Calculations on BMo3P2Ta3 (space group P-62m, no. 189) (compare: mixture) with BEEF-vdW against the same mixture yield a reaction energy for formation from competing phases with the BEEF-vdW functional of -16 meV per atom.
With r2SCAN+rVV10, we obtain for the cesium thorium chloride Cs7Th6Cl31 (space group R-3, no. 148) a net magnetic moment μ of 0.0 μB/atom.
Calculations on the mercury gallium fluoride Hg2GaF5 (space group Immm, no. 71) with DFT (PBE) yield a density ρ of 7.30 g cm⁻³, a formation energy ΔE_cp relative to the most competing phases of 0 meV per atom and a cohesive energy of 2.99 eV atom⁻¹.
Calculations on the rubidium uranium selenide Rb2USe4 (space group I4/mmm, no. 139) with r2SCAN+rVV10 yield a heat of formation of -1.3 eV atom⁻¹.
With HSE06 hybrid DFT, we obtain for Li2S (space group P63/mmc) a calculated direct band gap of 4.67 eV.
Calculations on the cesium manganese telluride CsMnTe2 (space group I-42d, no. 122) with DFT (PBE) yield a maximum local magnetic moment of 3.69 μB, a J_s of 0.00 T and a FM stabilisation energy against the most favourable competing order of -5 meV per magnetic atom.
Calculations on the potassium nitride KN3 (space group P3_121, no. 152) with an optimally tuned hybrid yield a calculated E_g of 8.3 eV.
Calculations on the rubidium potassium sodium phosphide RbKNa4P2 (space group P4/mmm, no. 123) with r2SCAN meta-GGA yield a net magnetic moment μ of 0.0 μB/atom.
With r2SCAN+rVV10, we obtain for TlTaS3 (space group Pnma) a shear modulus G of 20 GPa and a Young's modulus (Y) of 52 GPa.
With r2SCAN+rVV10, we obtain for the aluminum titanium oxide Al2TiO5 (space group Cc, no. 9) a volume per atom of 9 Å3/atom.
With r2SCAN+rVV10, we obtain for the copper palladium bromide Cu2PdBr4 (space group C2/m, no. 12) a heat of formation of -0.3 eV atom⁻¹.
Calculations on the cesium lithium gold iodide Cs2LiAuI6 (space group I4/mmm, no. 139) with r2SCAN+rVV10 yield a heat of formation of -1.0 eV atom⁻¹.
Calculations on the thallium magnesium oxide Tl2MgO4 (space group P4_122, no. 91) with HSE06 hybrid DFT yield a calculated E_g of 1.2 eV.
Calculations on Al2MnO4 spinel with r2SCAN+U yield a heat of formation of -3.0 eV atom⁻¹. Measurements on Al2MnO4 (Fd-3m) find a formation enthalpy of -501.4 kcal/mol (spinel, 298 K).
With HSE06 hybrid DFT, we obtain for AgBiOS (space group P4/nmm, no. 129) a calculated direct band gap of 1.78 eV.
Calculations on the lithium aluminum sulfide Li3AlS3 (space group Cmc2_1, no. 36) with r2SCAN+rVV10 yield a volume per atom of 18 Å3/atom.
Calculations on the cesium arsenide Cs3As7 (space group P2_1/m, no. 11) (no spin) with r2SCAN+rVV10 yield a volume per atom of 37 Å3/atom. When Cs3As7 (Pbca) is measured, the volume is 36.98 Å³/atom (diffraction).
With r2SCAN meta-GGA, we obtain for the hafnium zirconium carbide Hf5Zr4C (space group R-3m, no. 166) (no spin) a heat of formation of -0.2 eV atom⁻¹.
Calculations on orthorhombic BCr (no spin) with r2SCAN meta-GGA yield a volume per atom of 8 Å3/atom. In the lab, BCr (Cmcm) shows a volume of 8.50 Å³/atom (diffraction).
Calculations on the cesium copper hydride CsCuH4 (space group P4/mmm, no. 123) with r2SCAN meta-GGA yield a net magnetic moment μ of 0.0 μB/atom.
With HSE06 hybrid DFT, we obtain for Rb2Sr4PbBi2 (space group P-3m1) a calculated direct band gap of 0.93 eV.
Calculations on the magnesium chromium molybdenum oxide MgCr2MoO6 (space group R3, no. 146) with r2SCAN+rVV10 (remark: the magnetic order is undecided) yield a maximum local magnetic moment of 2.32 μB and a J_s of 0.00 T.
With r2SCANh, we obtain for weberite-type O7TaY3 (space group C222_1, no. 20) a net magnetic moment μ of 0.0 μB/atom.
With r2SCAN meta-GGA, we obtain for the lanthanum cobalt telluride La5Co3Te4 (space group R-3m, no. 166) a maximum local magnetic moment of 1.41 μB, a J_s of 0.08 T, a Fermi-level spin polarization magnitude of 18 % and a FM stabilisation energy against the most favourable competing order of 1 meV per magnetic atom.
Calculations on the cobalt aluminum chromium oxide CoAlCr2O6 (space group R3, no. 146) with r2SCAN+U yield a maximum local magnetic moment of 2.46 μB, a J_s of 0.76 T and a FM stabilisation energy against the most favourable competing order of 15 meV per magnetic atom.
With r2SCAN+U, we obtain for F8Fe5H2O2 (space group Cm, no. 8) a heat of formation of -2.1 eV atom⁻¹.
Calculations on Fe2H4O9Sr3 (space group P1, no. 1) with r2SCAN+rVV10 yield a volume per atom of 10 Å3/atom.
With r2SCAN meta-GGA, we obtain for Sc2WOs3 intermetallic (space group P6_3/mmc, no. 194) a net magnetic moment μ of 0.0 μB/atom.
Calculations on Hf2MnIn intermetallic (space group Fm-3m, no. 225) with r2SCAN meta-GGA yield a volume per atom of 20 Å3/atom.
With r2SCAN meta-GGA, we obtain for Sc2Mn3Fe intermetallic (space group Cmcm, no. 63) (remark: the magnetic order is undecided) a net magnetic moment μ of 0.6 μB/atom.
Calculations on RbOH (space group Cmc21) with r2SCAN+D3 yield a density ρ of 3.70 g cm⁻³ and a formation energy ΔE_cp relative to the most competing phases of -196 meV per atom. Experimentally, RbOH (P21/m) has a density of 3.203 g/cm³ (284 K).
Calculations on Bi2O3 (space group Cm) with optB86b-vdW yield a density ρ of 8.48 g cm⁻³ and a formation energy ΔE_cp relative to the most competing phases of 133 meV per atom. When Bi2O3 (bismite, P21/c) is measured, the density is 9200 kg/m³, or 9.2 g/cm³ (298 K).